When Cu₃La₄LiO₄Se₄ (space group P4̄2m) is calculated with r2SCAN meta-GGA, the magnetic moment is 0.0 μB per atom. When potassium tin sulfide (K₄SnS₄) (space group P2₁) (NSP calculation) is calculated with r2SCAN+rVV10, the formation energy is -1.2 eV per atom. When GeH₂Si₄ (space group P3̄m1) is calculated with HSE06 hybrid DFT, the theoretical least direct gap is 1.79 eV and the theoretical band gap with spin-orbit coupling is 1.30 eV. When K2CdO2 (space group Pbcn) is calculated with HSE06 hybrid DFT, the theoretical least direct gap is 2.78 eV. When CsCe12O24 (space group P-3m1) is calculated with r2SCAN meta-GGA (remark: the magnetic order is undecided), the magnetic moment is 0.0 μB per atom. We ran r2SCAN meta-GGA on the (101) surface of Ca3TeO6 (space group P21/c) and found that its ionization energy is 4.9 eV. When MgAu3 (space group I4/mmm) is calculated with r2SCAN meta-GGA, the shear modulus is 29 GPa and the Young's modulus is 82 GPa. When actinium boride (AcB₆) (space group Pm3̄m) is calculated with revTPSS, the density is 6.62 g/cm³ and the states at Fermi level is 0.10 per eV per atom. We ran r2SCAN meta-GGA on Ni6Cd2TlSn2 (space group R-3m) and found that its formation energy is -0.1 eV per atom. When iron cobalt nickel boride (Fe₃Co₈Ni₁₂B₆) (space group Fm3̄m) is calculated with r2SCAN meta-GGA, the largest atomic moment is 3.19 μB, the magnetisation is 0.96 T, the size of the spin polarisation at Fermi level is 44 % and the lead of parallel spins over the best other order is 66 meV per magnetic atom. Measurements on Ti6Ge5 (Ibam) find a formation enthalpy of -772 kJ/mol (give or take 0.052, by the third law with an estimated entropy, at 298 K, by Knudsen effusion mass spectrometry). We ran r2SCAN meta-GGA on titanium germanide (Ti₆Ge₅) (space group Ibam) and found that its formation energy is -0.7 eV per atom. We ran r2SCAN meta-GGA on NaBaLaWO6 (space group Pnnn) and found that its volume is 15 Å³ per atom. When the (112) surface of YNiSn3 (space group I4/mmm) (no spin) is calculated with r2SCAN meta-GGA, the surface energy is 0.8 J/m². We ran r2SCAN meta-GGA on K₃Pd₈Hg intermetallic (space group Cm) and found that its formation energy is -0.1 eV per atom. We ran RPBE on the (110) surface of MnCoNiGe (space group F-43m) and found that its adsorption energy of whole CO in RPBE is -1.60 eV. We ran r2SCAN+rVV10 on the (1 0 1) face of H₂N₃OReW (space group Pm) (remark: may be polar) and found that its surface energy is 2.0 J/m². Experiment gives O2Si (amorphous) an ionisation energy of 9.4 eV. We ran r2SCAN meta-GGA on the (1 1 0) face of silica sodalite (O₂Si) and found that its ionization energy is 8.4 eV. When the (0 0 1) face of ordered Cd₀.₈Zn₀.₂O (space group I4/m) is calculated with r2SCAN+rVV10, the surface energy is 1.0 J/m². We ran HSE06 hybrid DFT on MgGa2SnN4 (space group I-42m) and found that its magnetic moment is 0.0 μB per atom. We ran r2SCAN meta-GGA on the (2 1 1) face of chalcopyrite BeGeP₂ and found that its surface energy is 1.2 J/m². When barium tin arsenide (Ba₄SnAs₄) (space group P4₂/nmc) is calculated with r2SCAN+rVV10, the density is 5.10 g/cm³, the energy above competing phases is 24 meV/atom and the cohesive energy is 3.92 eV/atom. When Ge₇S₈Tl₂ (space group P2₁/c) is calculated with vdW-DF3-opt2, the step in the vacuum level across a free layer is 0.00 eV. We ran G0W0@r2SCAN on barium palladium tin selenide (BaPdSnSe₄) (space group I4/mcm) (start: r²SCAN) and found that its least direct gap by G0W0 from r2SCAN is 2.08 eV and its excess of the least direct gap over the band gap by G0W0 from r2SCAN is 0.02 eV. We ran DD-r2SCANH with spin-orbit coupling on Cd₂Cu₂In₃LiSe₈ (space group Pmm2) and found that its theoretical band gap is 1.1 eV. We ran r2SCAN+rVV10 on GeMg₆Te₈ (space group Imm2) and found that its volume is 34 Å³ per atom. When the (1 1 0) face of cobalt nitride (CoN) (space group F4̄3m) is calculated with r2SCAN meta-GGA, the work function is 5.1 eV. When Fe₃CoAl₄ intermetallic (space group P4/mmm) is calculated with r2SCAN meta-GGA, the shear modulus is 99 GPa and the Young's modulus is 242 GPa. We ran r2SCAN meta-GGA on the (1 3 0) face of ordered Hf₂.₅Zr₀.₅N₂ (space group Pmmm) and found that its surface energy is 1.7 J/m². When the (1 1 1̄) face of barium molybdenum oxide (Ba₃MoO₆) (space group P1) (on: anion) is calculated with r2SCAN meta-GGA, the adsorption energy of H on an anion is -0.70 eV. We ran HSE06 hybrid DFT on chromium titanium tungsten oxide (Cr₃Ti₂WO₁₆) (space group P2₁/m) and found that its theoretical band gap with spin-orbit coupling is 2.88 eV. We ran r2SCAN meta-GGA on cobalt zinc germanide (CoZnGe) (space group P4/nmm) and found that its shear modulus is 61 GPa and its Young's modulus is 158 GPa. When titanium osmium silicide (Ti₂Os₃Si) (space group Immm) is calculated with r2SCAN meta-GGA, the bulk modulus is 285 GPa.